Calculated properties

Compound & Symmetry & Method & Volume [A^3/atom] & experiment \\
\hline
YCo3B2 & P6/mmm & r²SCAN & 11 & volume = 11.01 Å³/atom (diffraction) \\
Ag₃Ge₅As₆ & I4̄3m, No. 217 & r²SCAN & 22 & - \\
Li₆MnO₄ & P4₂/nmc, No. 137 & r2SCAN+U & 9 & - \\
Cu₂Mo₄O₁₃ & P1̄, No. 2 & r²SCAN & 15 & - \\
CaGd15Ti15SiO48 & P1 & r2SCAN+U & 12 & - \\
zinc carbodiimide (ZnCN₂) & I4̄2d, No. 122 & HSE & 13 & volume = 13.16 Å³/atom (293 K, diffraction) \\
Ba₄ScHfTa₂O₁₂ & R3̄m, No. 166 & r²SCAN & 14 & - \\
Ce₇Y₂Pt₂Pa₂O₂₄ & Immm, No. 71 & r2SCAN+U & 13 & - \\
RbLiO & Pnma & HSE & 17 & volume = 17.11 Å³/atom (diffraction) \\
HfTi₂N₃ & P3̄m1, No. 164 & r²SCAN & 10 & - \\
TlLaTiO₄ & P4/nmm, No. 129 & r2SCAN+rVV10 & 15 & - \\
K2TiCl4 & Pbam & r2SCAN+U & 28 & - \\
ScMg₂Si₂ & P4/mbm, No. 127 & r²SCAN & 19 & - \\
CsRbV₂F₆ & P6₃/mmc, No. 194 & r2SCAN+U & 17 & - \\
SrPb4Bi5Cu5O10Se5 & P4/n & r2SCAN+rVV10 & 18 & - \\
CsEuF₄ & Pnma, No. 62 & r²SCAN & 17 & - \\
Cu₃PSe₂S₂ & P4̄2₁m, No. 113 & r²SCAN & 19 & - \\
Mg4As2Te & I-4m2 & r²SCAN & 27 & - \\
Rb2MgS2 & Ibam & r2SCAN+rVV10 & 30 & - \\
NbPS & Immm & r2SCAN+rVV10 & 16 & volume = 16.08 Å³/atom (diffraction) \\
Ti4Ta2PtAu3C4 & R-3m & r²SCAN & 14 & - \\
C40 niobium digermanide & - & r²SCAN & 16 & - \\
Mg₁₂Be₁₂Al₃Si₂₂P₄₇ & P1, No. 1 & LAK & 19 & - \\
Ta₂GaN & P6₃/mmc, No. 194 & r²SCAN & 14 & - \\